[GFN1-xTB (tight binding)] β-Sn: volume = 22 Å³/atom [observed: volume 27.05 Å³/atom (diffraction)]
[PBE] ScTiN2 [Pmmn], -2% uniaxial strain along [010]: volume = 10 Å³/atom
[PBE] Ti2AlN3 [C2/m]: Debye characteristic temperature from elastic data = 956.5 K
[PBE] Ba3TaTi2O9 [P4/mmm, No. 123], sheared by +2.25% between the [100] and [001] axes (remark: doubtful): D(E) averaged from about 0.4 eV below to about 0.4 eV above EF = 0.196 states/eV per atom
[MEAM (force field)] Fe4CoNi3 [P4mm, No. 99]: polycrystalline shear modulus in the Voigt-Reuss-Hill approximation = 58.98 GPa, Young's modulus E in the Hill approximation = 159.7 GPa, elastic stiffness constant C11 = 318.2 GPa, elastic stiffness constant C12 = 84.26 GPa, elastic stiffness constant C13 = 146.1 GPa, elastic stiffness constant C33 = 244.2 GPa
[PBEsol] BiNbSb2O10 [Pm, No. 6], at the lattice parameters of TaNbSb2O10 (remark: doubtful): D(E) averaged from about 0.4 eV below to about 0.4 eV above EF = 0.090 states/eV per atom
[rev-vdW-DF2] Au2TeO3 [Pma2, No. 28]: formation enthalpy = -0.4 eV per atom
[PET-MAD-S 1.6+D3(BJ) (machine-learned potential)] CuBiPCl [P3m1, No. 156] (remark: without LO-TO splitting): highest-frequency Γ mode without LO–TO splitting = 420 cm-1
[LDA+U] Mg2CdWO6 [Imm2, No. 44]: effective mass of electrons = 0.52 m_0
[WC] SrMgS2 [R-3m], +1% uniaxial strain along [11-20]: calculated E_gap = 2.5 eV
[PW91] Sr4GeSeTe4 [R3m, No. 160]: formation enthalpy = -1.5 eV per atom
[PET-OMat-S (machine-learned potential)] InNaO [P4/mmm, No. 123], -0.5% equibiaxial strain in (001): strain energy = 0.223 meV/atom, mean in-plane stress σ∥ (positive = tensile) = -0.432 GPa
[r2SCAN] LiZn [P4/mmm, No. 123] (remark: without LO-TO splitting): highest-frequency Γ mode without LO–TO splitting = 354 cm-1
[RPBE] SrPbRu2O6 [I-42m]: D(E) averaged from about 0.2 eV below to about 0.2 eV above EF = 0.493 states/eV per atom, DOS spin polarization near EF = -30.39 %, largest atomic spin magnetic moment = 1.177 μB
[PBE] 21R-SiC [R3m, No. 160], -1.6% equibiaxial strain in (0001): mh* (harmonic average over directions) = 0.721 m_0, strain energy = 10.16 meV/atom, mean in-plane stress σ∥ (positive = tensile) = -9.908 GPa [observed: unstrained SiC (6H, P63mc): hole mass 1 m_e]
[SevenNet-l3i5 (machine-learned potential)] BaTiO3 [Amm2, No. 38], +1.5% equibiaxial strain in (001): strain energy = 5.330 meV/atom, mean in-plane stress σ∥ (positive = tensile) = 4.082 GPa